Computed values

A neutral vacant Sr site (next to 3 Ba, 7 Ca and 2 Sr) in Ca₄Sr₃Ba₂ (space group C2/m) (36-atom supercell, referenced to the pure elements) was studied in PET-OMAD-S (machine-learned potential), where its formation energy equals 0.9 eV.
ScPt5Zn4 (space group P4/mmm) was studied in PET-OMat-S (machine-learned potential), where its volume equals 15 Å³ per atom.
AgBiSTe (space group P4/nmm) was studied in DFT (r2SCAN), where its lattice constant a equals 4.614 Å and its lattice constant c equals 9.715 Å.
The (11-20) surface of Fe3Co2Ni2 (space group R3m) (6.2 Å film) was studied in DFT (LDA), where its density of states within about 0.2 eV of the Fermi level equals 1.161 states/eV per atom, its spin polarisation near the Fermi level equals -74.12 % and its largest spin moment on one atom equals 3.045 μB.
Within MACE-MPA-0 (machine-learned potential), VZr₂CN₂ (space group Imm2) is found to have a lowest optical phonon at the zone centre (negative if imaginary) of 94.11 cm⁻¹.
Within hybrid DFT (HSE06), a neutral vacant Al site (14-fold site) in Al₃Rh₂Ru (space group P4/mmm) (supercell of 24 atoms) is found to have a density of states within about 0.4 eV of the Fermi level of 0.338 states/eV per atom.
WZnO₄ (space group P2/c) was studied in DFT (r2SCAN), where its lattice constant a equals 4.675 Å, its lattice constant b equals 5.725 Å and its lattice constant c equals 4.913 Å. In experiments on it, a = 4.68, b = 5.712, c = 4.933 Å (wolframite, powder x-ray diffraction, on the paper's own axes).
Within DFT (LDA), AlCd₂AgO₄(100) (space group I4̄2m) (5.1 Å slab) is found to have an ionization potential of 6.5 eV.
Within hybrid DFT (HSE06), RhAsS(001) (space group P2₁3) (14.4 Å slab) is found to have a mean distance to the nearest neighbour of 2.302 Å, a distance between the film's outermost nuclei of 12.83 Å and a shortest distance between two atoms of 2.228 Å.
Within hybrid DFT (HSE06), a (100)-oriented slab of PtTe₅ (thickness ~10 Å, S replacing the outermost Te atoms) is found to have a density of states within about 0.2 eV of the Fermi level of 0.280 states/eV per atom.
AlCuZr (space group Imma) was studied in DFT (r2SCAN), where its density of states within about 0.4 eV of the Fermi level equals 0.913 states/eV per atom.
Within DFT (r2SCAN), Mn₅V₄Nb(101) (space group P4/mmm) (8.5 Å slab) is found to have a surface energy of 3.6 J/m².
AlMn₄C₂As (space group P6̄m2) was studied in MACE-MPA-0 (machine-learned potential) (remark: without LO-TO splitting), where its highest zone-center phonon frequency equals 410 cm⁻¹.
Within hybrid DFT (HSE06), a substitutional Ba impurity at the Rb site in AuKRbSb (space group P2₁/m) (substitution level 1/8) (remark: doubtful: it includes the strain energy of another functional's geometry) is found to have a substitution energy of 0.1 eV.
Within DFT-PBEsol, LaAg2Sn (space group P63/mmc) is found to have a formation energy of -0.4 eV per atom.
Within DFT (r2SCAN), a substitutional Cl impurity at the B site (site 2 of 4) in beta-B₃Si (substitution level 1/48) is found to have a substitution energy of 6.0 eV.
Within DFT (LDA), a substitutional Zn impurity at the Al site in AlGa₃PAs₃ (space group Pmm2) (substitution level 1/4) is found to have a theoretical widest gap near the Fermi level of 0.795 eV and a theoretical gap between filled and empty levels of 0.000 eV.
A substitutional H impurity at the O site in scheelite-type MoSrO₄ (space group I4₁/a) (6.25% H doping) was studied in hybrid DFT (HSE06), where its lattice constant a equals 5.432 Å, its lattice constant c equals 12.03 Å, its mean distance from the doped site to its nearest neighbour equals 1.739 Å and its change in volume per atom equals 0.156 %.
Within DFT-PBEsol, a substitutional Al impurity at the Si site in SiGeO₄ (space group Cmmm) (substitution level 1/4) is found to have a substitution energy of 1.0 eV.
Ga substituting for Ge in Ru4GeSi3 (space group P4/mmm) (1 in 4) was studied in BEEF-vdW, where its density of states within about 0.4 eV of the Fermi level equals 0.187 states/eV per atom.
A substitutional Sr impurity at the Ba site in Pt₈Ba₂As (space group Cm) (substitution level 1/6) was studied in DFT (r2SCAN), where its substitution energy equals -0.2 eV.
Within optB88-vdW, CoTa₈(110) (space group I4/mmm) (6.8 Å slab) is found to have a density of states within about 0.2 eV of the Fermi level of 1.150 states/eV per atom.
Within DFT-PBEsol, PdLa₂Sb₂ (space group P6₃mc) (remark: doubtful) is found to have a density of states within about 0.4 eV of the Fermi level of 0.247 states/eV per atom.
SnRa₂(311) (space group Fm3̄m) (10.2 Å slab) was studied in DFT (r2SCAN), where its work function equals 2.3 eV.